{"compound": "NiCoPAs", "space_group": "No. 25", "system": "external pressure of 8 GPa", "method": "DFT (r2SCAN)", "near-Fermi-level density of states (DOS, window half-width ≈ 0.2 eV) [states/eV per atom]": 0.538}
{"compound": "MnCl2", "space_group": "C2/m", "system": "-3% biaxial strain in the (001) plane", "method": "rev-vdW-DF2", "largest Cl–ligand distance in the first coordination shell [Å]": 2.506, "lattice strain Δd/d_0 of the (001) planes [%]": 2.263}
{"compound": "Cr3KO8", "space_group": "No. 12", "system": "+2% uniaxial strain parallel to [001]", "method": "DFT (PBE)", "net magnetization [μ_B/atom]": 0.25}
{"compound": "HfSi5C5Sn", "space_group": "No. 156", "system": "external pressure of 10 GPa", "method": "DFT (PBEsol)", "remark": "doubtful", "near-Fermi-level density of states (DOS, window half-width ≈ 0.4 eV) [states/eV per atom]": 0.201}
{"compound": "2H-WSe2", "space_group": "P63/mmc", "system": "+1% uniaxial strain along [11-20]", "method": "DFT-LDA", "elastic strain energy [meV atom⁻¹]": 1.218, "uniaxial stress σ (positive in tension) [GPa]": 1.965}
{"compound": "GaIn3P2As2", "space_group": "No. 160", "method": "DFT (PBE)", "cell volume per atom [Å3/atom]": 26.5}
{"compound": "SiO2", "space_group": "P6222", "method": "WC", "relative energy E_rel (reference: C2221 structure) [meV atom⁻¹]": 2.70}
{"compound": "AgCoFeCr", "space_group": "No. 216", "method": "DFT (PBEsol)", "cell volume per atom [Å3/atom]": 13.2}
{"compound": "GeHgTe2", "space_group": "No. 166", "method": "SCAN", "near-Fermi-level density of states (DOS, window half-width ≈ 0.2 eV) [states/eV per atom]": 0.376, "Fermi velocity averaged over the Fermi surface [10⁵ m/s]": 9.391}
{"compound": "AgKGeF6", "space_group": "No. 216", "method": "PET-MAD-S 1.6 (machine-learned potential)", "polycrystalline longitudinal sound velocity [km s⁻¹]": 4.203, "transverse elastic wave velocity in the polycrystal [km s⁻¹]": 1.883, "Debye temperature (elastic) [K]": 248.6}
{"compound": "TeSe", "space_group": "No. 216", "method": "DFT (PBEsol)", "cell volume per atom [Å3/atom]": 36.2}
{"compound": "WTaSi4", "space_group": "No. 12", "system": "+2.4% equibiaxial strain in (010)", "method": "DFT (PBE)", "largest Si–ligand distance in the first coordination shell [Å]": 2.746, "lattice strain Δd/d_0 of the (010) planes [%]": -1.961}
{"compound": "ordered CoCl1.5I1.5", "space_group": "No. 38", "method": "DFT (PBE)", "computed VBM–CBM gap [eV]": 0.57}
{"compound": "MoReS2Te2", "space_group": "Pm", "method": "DFT (PBEsol)", "near-Fermi-level density of states (DOS, window half-width ≈ 0.4 eV) [states/eV per atom]": 0.224}
{"compound": "wurtzite boron antimonide", "method": "PET-OMat-S (machine-learned potential)", "ΔH_f [eV atom⁻¹]": 0.39}
{"compound": "lanthanum tetraboride", "space_group": "No. 127", "method": "DFT (PBE)", "near-Fermi-level density of states (DOS, window half-width ≈ 0.4 eV) [states/eV per atom]": 0.130}
{"compound": "Ti7HfSi7Ge", "space_group": "No. 6", "method": "DFT (PBEsol)", "ΔH_f [eV atom⁻¹]": -0.83}
{"compound": "C16 FeZr2", "system": "+0.5% uniaxial strain parallel to [100]", "method": "DFT (PBEsol)", "cell volume per atom [Å3/atom]": 18.0, "experiment": "unstrained FeZr2 (I4/mcm): volume = 19.01 Å³/atom (diffraction)"}
{"compound": "Mo3TiS8", "space_group": "No. 187", "system": "-2% equibiaxial strain in (0001)", "method": "r2SCAN+rVV10", "remark": "doubtful: the average over energy may be far from the value at the Fermi level itself, and can even change the other way", "near-Fermi-level density of states (DOS, window half-width ≈ 0.4 eV) [states/eV per atom]": 0.112}
{"compound": "calcium fluoride", "space_group": "No. 136", "system": "+1.2% equibiaxial strain in (001)", "method": "HSE06@PBE", "computed minimum direct energy gap [eV]": 8.911, "experiment": "unstrained CaF2 (Fm-3m): smallest direct gap = 12.1 eV (far-UV reflectance)"}
{"compound": "Sr3ReH7", "space_group": "P63/mmc", "method": "WC", "computed VBM–CBM gap [eV]": 0.82}
{"compound": "germanium monosulfide", "space_group": "No. 216", "method": "PET-OMAD-S (machine-learned potential)", "remark": "doubtful: it includes the strain energy of another functional's geometry", "total energy with respect to the NaCl-type structure [meV atom⁻¹]": 331.9}
{"compound": "Ni3Co3Mn2", "space_group": "No. 115", "system": "-1% uniaxial strain parallel to [001]", "method": "DFT (PBE)", "cell parameter a [Å]": 3.577, "lattice constant c [Å]": 6.914, "density ρ [g/cm³]": 8.687, "avg. NN distance r_NN [Å]": 2.477, "shortest Ni nearest-neighbour distance [Å]": 2.485, "largest Ni–ligand distance in the first coordination shell [Å]": 2.529}
{"compound": "RuTiCa2O6", "space_group": "No. 123", "method": "DFT (PBE)", "near-Fermi-level density of states (DOS, window half-width ≈ 0.2 eV) [states/eV per atom]": 0.353}
{"compound": "V6GaSn", "space_group": "Pm-3", "system": "spins ferromagnetic", "method": "DFT-LDA", "computed VBM–CBM gap [eV]": 0.00}
{"compound": "ScSbO4", "space_group": "No. 65", "system": "shear strain of +1.8% between the [001] and [010] directions", "method": "DFT (PBE)", "lowest Γ-point phonon frequency excluding acoustic modes (imaginary reported as negative) [1/cm]": 119.9, "mean electronic dielectric constant ε_∞": 4.575}
{"compound": "InYSc2O6", "space_group": "No. 8", "method": "SevenNet-0 (machine-learned potential)", "lowest Γ-point phonon frequency excluding acoustic modes (imaginary reported as negative) [1/cm]": 52.55}
{"compound": "Sb4SSeTe4", "space_group": "No. 12", "system": "external pressure of 4 GPa", "method": "PET-OMAD-S+D3(BJ) (machine-learned potential)", "cell volume per atom [Å3/atom]": 25.8}
{"compound": "ordered SnSe0.5Te0.5", "space_group": "No. 187", "method": "DFT (PBEsol)", "near-Fermi-level density of states (DOS, window half-width ≈ 0.2 eV) [states/eV per atom]": 0.196, "Fermi velocity averaged over the Fermi surface [10⁵ m/s]": 6.497}
{"compound": "Ti2CaBaO6", "space_group": "No. 123", "method": "rigid-ion Morse (force field)", "cell volume per atom [Å3/atom]": 12.1}
{"compound": "ZnPbSSe", "space_group": "No. 160", "method": "HSE06@PBE", "computed minimum direct energy gap [eV]": 2.111}
{"compound": "hexagonal-diamond germanium", "space_group": "No. 194", "method": "Tersoff (force field)", "cell volume per atom [Å3/atom]": 22.6, "experiment": "Ge (Fd-3m): volume = 22.64 Å³/atom (298 K, diffraction)"}